DFT results

formula, symmetry, case, method, remark, result, lab value
monoclinic MgO₆VZn₄, C2/m, -, r2SCAN+U, the magnetic order is undecided, largest atomic moment 2.27 μB; magnetisation 0.00 T; lead of parallel spins over the best other order -1 meV per magnetic atom, -
Zr2WO7, I4/mcm, -, r2SCAN+rVV10, -, density 5.36 g/cm³; energy above competing phases 239 meV/atom; cohesive energy 7.00 eV/atom, -
monoclinic MnSi₂W₄, P2₁, -, r²SCAN, the magnetic order is undecided, largest atomic moment 2.82 μB; magnetisation 0.10 T; size of the spin polarisation at Fermi level 2 %; lead of parallel spins over the best other order -9 meV per magnetic atom, -
Y3MnC4, Immm, -, r²SCAN, -, magnetic moment 0.00 μB/atom, -
hexagonal AlGaO₃, P6₃/mmc, -, r²SCAN, -, formation energy -2.65 eV/atom, -
triclinic Bi₄Fe₂O₉, P1, transition: Néel, r2SCAN+rVV10 fit to orders, -, Curie-Weiss temperature by the fit to orders -1780 K, -
monoclinic BBiMnY₂, P2/c, -, r2SCAN+rVV10, -, volume 21.5 Å³/atom, -
orthorhombic N₃ScZn₃, Pnma, -, r²SCAN, -, density 5.77 g/cm³; energy above competing phases 109 meV/atom; cohesive energy 3.79 eV/atom, -
ZrAuIn, F-43m, -, r²SCAN, -, formation energy -0.62 eV/atom, -
orthorhombic Rb₂Sb₂Te₅Zn, Pnnm, -, HSEsol, -, energy given off on taking up O2 4.24 eV per molecule, -
triclinic Mo₇Si₅, P1, -, "the learned potential PET-MAD, at its own relaxed structure and not DFT's", -, "volume in a learned potential, at its own relaxed structure 14.36 Å³ per atom; formation energy in a learned potential, at its own relaxed structures -0.263 eV per atom; energy above rivals in a learned potential, at its own relaxed structures 147 meV per atom", -
cubic ordered Sn₀.₁₂₅Ge₀.₈₇₅(211) slab, P4̄3m, -, r²SCAN, -, surface energy 1.05 J/m2, -
zinc-blende InSb, F-43m, -, r2SCAN+rVV10, -, formation energy -0.20 eV/atom, "formation enthalpy -30.5 kJ/mol, or -0.158 eV/atom"
cubic Ba₇Mo₄O₂₄Tc₄, P4̄3m, -, r²SCAN, -, formation energy -2.48 eV/atom, -
hexagonal C₃N₆Ti₂, P6₃22, -, r²SCAN, -, largest atomic moment 0.72 μB; magnetisation 0.18 T; lead of parallel spins over the best other order 18 meV per magnetic atom, -
monoclinic Bi₅Ge₄Hf, Pm, -, r2SCAN+rVV10, -, states at Fermi level 0.23 per eV per atom, -